{"formula": "vacancy-ordered double perovskite cesium chlorostannate", "sg": "Fm3̄m", "case": "+1% biaxial strain in the (001) plane", "xc": "PBE0@PBE", "theoretical band gap [eV]": 4.72, "experiment": "unstrained Cs2SnCl6 (Fm-3m): optical gap = 4.89 eV (powder, diffuse reflectance)"}
{"formula": "CoPt₃Ni₂Cu₆", "sg": "Pmm2", "case": "+1.2% biaxial strain in the (100) plane", "xc": "PET-OMat-S (machine-learned potential)", "energy relative to the unstrained cell [meV/atom]": 3.152, "mean in-plane stress, positive in tension [GPa]": 3.339}
{"formula": "alpha-MoSi2", "sg": "I4/mmm", "xc": "DFT (PBEsol)", "remark": "without LO-TO splitting", "highest zone-center phonon frequency [cm-1]": 438, "experiment": "highest zone-centre phonon = 440 cm⁻¹ (Raman scattering)"}
{"formula": "CsCl-type LaHg", "xc": "DFT (r2SCAN)", "density of states within about 0.2 eV of the Fermi level [states/eV per atom]": 1.417, "mean Fermi velocity [10⁵ m/s]": 3.079}
{"formula": "TiMo3N4", "sg": "P-6m2", "xc": "DFT (r2SCAN)", "lattice constant a [Å]": 2.848, "lattice constant c [Å]": 11.32, "density [g/cm³]": 8.179, "mean distance to the nearest neighbour [Å]": 2.142, "shortest distance from N to its first shell of neighbours [Å]": 2.125, "longest distance from N to its first shell of neighbours [Å]": 2.249}
{"formula": "HfPb", "sg": "Pm3̄m", "xc": "DFT (r2SCAN)", "density of states within about 0.2 eV of the Fermi level [states/eV per atom]": 1.106, "mean Fermi velocity [10⁵ m/s]": 3.361}
{"formula": "WHf₃Se₅Te₃", "sg": "P3m1", "case": "on the lattice of WMo3Se5Te3", "xc": "DFT (PBE)", "theoretical band gap [eV]": 0.00}
{"formula": "GeSi₂N₄", "sg": "Cc", "case": "-3% uniaxial strain along [001], other dimensions held", "xc": "HSE06@PBE", "theoretical band gap [eV]": 5.00}
{"formula": "lithium bismuthate (LiBiO₃)", "sg": "R3̄c", "case": "at 2.5 GPa", "xc": "DFT (r2SCAN)", "remark": "doubtful", "hole mass (harmonic mean over directions) [m_e]": 2.387}
{"formula": "manganese monoarsenide (MnAs)", "sg": "Pnma", "xc": "DFT (r2SCAN)", "remark": "doubtful: this method may have relaxed the cell to another structure than the given one", "volume [Å³/atom]": 17.4}
{"formula": "lead zirconate titanate 50/50 (Pb₂ZrTiO₆)", "sg": "I4/m", "case": "+3% biaxial strain in the (001) plane", "xc": "DFT (PBEsol)", "strain normal to the (001) plane [%]": -2.043}
{"formula": "SnPtSe₄", "case": "free-standing 2D crystal", "xc": "DFT (PBEsol)", "ionization energy [eV]": 5.44}
{"formula": "Ga2AlN3", "sg": "P63mc", "xc": "DFT (PBEsol)", "volume [Å³/atom]": 11.1}
{"formula": "Cd2BiBr", "sg": "P-6m2", "xc": "DFT (r2SCAN)", "density of states at the Fermi level [states/eV per atom]": 0.465, "mean Fermi velocity [10⁵ m/s]": 5.548}
{"formula": "HgZnS2", "sg": "P3m1", "case": "-0.5% biaxial strain in the (10-10) plane", "xc": "Stillinger-Weber (force field)", "energy relative to the unstrained cell [meV/atom]": 0.458, "mean in-plane stress, positive in tension [GPa]": -0.662}
{"formula": "Ga₂Ru", "sg": "P4/mmm", "xc": "DFT (PBEsol)", "density [g/cm³]": 8.027, "mean distance to the nearest neighbour [Å]": 2.529, "lattice constant a [Å]": 4.182, "lattice constant c [Å]": 2.845, "mean distance from the Ru site to its 8 nearest neighbours [Å]": 2.529}
{"formula": "ZrNbN₂", "sg": "P4/mmm", "case": "+2.4% biaxial strain in the (001) plane", "xc": "MACE-MPA-0 (machine-learned potential)", "lowest optical phonon at the zone centre (negative if imaginary) [cm⁻¹]": 29.98}
{"formula": "AlB₃N₄", "sg": "Amm2", "xc": "rVV10", "volume [Å³/atom]": 10.2}
{"formula": "KNaAl₂Te₄", "sg": "I422", "case": "+3% uniaxial strain along [001]", "xc": "DFT (r2SCAN)", "remark": "without LO-TO splitting", "highest zone-center phonon frequency [cm-1]": 334}
{"formula": "KNaMg₂As₂", "sg": "P4mm", "case": "+3% biaxial strain in the (100) plane, other dimensions held", "xc": "DFT (PBEsol)", "energy relative to the unstrained cell [meV/atom]": 8.650, "mean in-plane stress, positive in tension [GPa]": 1.914}
{"formula": "wurtzite CdS", "sg": "P63mc", "xc": "DFT (PBE)", "density [g/cm³]": 4.632, "mean distance to the nearest neighbour [Å]": 2.561, "lattice constant a [Å]": 4.188, "lattice constant c [Å]": 6.817, "mean distance from the S site to its 4 nearest neighbours [Å]": 2.562, "experiment": "density = 4.8 g/cm³ (Ag-activated scintillator), a = 4.14 Å"}
{"formula": "Cd6S5Se", "sg": "Cm", "case": "+2% biaxial strain in the (001) plane", "xc": "HSE06@PBE", "theoretical band gap [eV]": 1.84}
{"formula": "lead(II) titanate (PbTiO₃)", "sg": "Amm2", "xc": "DFT (PBE)", "volume [Å³/atom]": 13.0, "experiment": "PbTiO3 (P4mm): volume = 12.63 Å³/atom (diffraction)"}
{"formula": "AgNiCu2", "sg": "Cm", "xc": "DFT (PBEsol)", "density [g/cm³]": 9.804, "mean distance to the nearest neighbour [Å]": 2.522, "lattice constant a [Å]": 8.571, "lattice constant b [Å]": 2.655, "lattice constant c [Å]": 4.465, "β of the conventional cell [°]": 101.7}